CdPbSeTe [R3m] by PBEsol → atomic volume 27.4 Å³ per atom
PtS2Se2Zr [P3m1], +0.75% shear strain between [0001] and [1-100] by HSE06 → computed minimum direct band gap 1.188 eV
ordered Sn0.25Si0.75 [R3m] by PBEsol (remark: doubtful: the gap is so narrow that the bands may be crossed or inverted) → computed minimum direct band gap 0.337 eV
C6Si5Sn [Cm], -2% biaxial strain in the (001) plane by PBE → unit-cell parameter a 5.396 angstrom, unit-cell parameter b 9.346 angstrom, cell parameter along the c axis 5.510 angstrom, D_calc 4.187 g/cm3, average nearest-neighbour interatomic distance 1.887 angstrom, smallest first-neighbour distance of carbon 1.845 angstrom
AgAsBa [P6_3/mmc], -1.5% uniaxial strain along [0001] by SevenNet-l3i5+D3(BJ) (machine-learned potential) → total energy per atom referenced to zero strain 0.914 meV per atom, uniaxial normal stress (compression negative) -0.709 GPa
Pb2BiVO6 [P4/mmm] by r2SCAN (remark: not the ground state; doubtful: it includes the strain energy of another functional's geometry) → formation energy from the elements -1.50 eV per atom
Fe5W3 [Im-3m] by PBE → average nearest-neighbour interatomic distance 2.574 angstrom, unit-cell parameter a 5.944 angstrom, mean Fe-site bond distance (CN = 8) 2.574 angstrom
CrF4Li2O [Cmcm] by PBE+U → formation energy from the elements -2.85 eV per atom
copper(II) selenate (CuSeO4) [Cmcm] by CHGNet 0.3.0 (machine-learned potential) → lowest q = 0 optical phonon frequency ν_opt (minus sign if imaginary) -37.70 cm⁻¹
MgAgAs-type AuScSn, -1.5% uniaxial strain along [001] by RPBE → lowest q = 0 optical phonon frequency ν_opt (minus sign if imaginary) 141.7 cm⁻¹
Na2NbO6Ta [Fm-3m], +2% uniaxial strain along [110], other dimensions held by r2SCAN → total energy per atom referenced to zero strain 4.890 meV per atom, uniaxial normal stress (compression negative) 6.663 GPa
MnFe2CuGe2 [P3m1] by PBEsol → formation energy from the elements -0.06 eV per atom
Hf2N4TiZr [Pmm2], -1% biaxial strain in the (001) plane by PBE → unit-cell parameter a 3.153 angstrom, unit-cell parameter b 4.448 angstrom, cell parameter along the c axis 6.399 angstrom, D_calc 10.22 g/cm3, average nearest-neighbour interatomic distance 2.212 angstrom, smallest first-neighbour distance of nitrogen 2.184 angstrom
lead dibromide (PbBr2), free-standing 2D crystal by PBEsol → ionisation energy 6.90 eV
BBe2F2KO3 [R32] by r2SCAN+D3(BJ) → computed band-gap energy 7.33 eV [measured: optical gap 8.45 eV (UV absorption edge)]
rock-salt cadmium(II) sulfide [Fm-3m] by optB88-vdW → formation energy from the elements -0.67 eV per atom [measured: CdS (α, wurtzite, P63mc): formation enthalpy -34.5 kcal/mol, or -0.748 eV/atom (298 K)]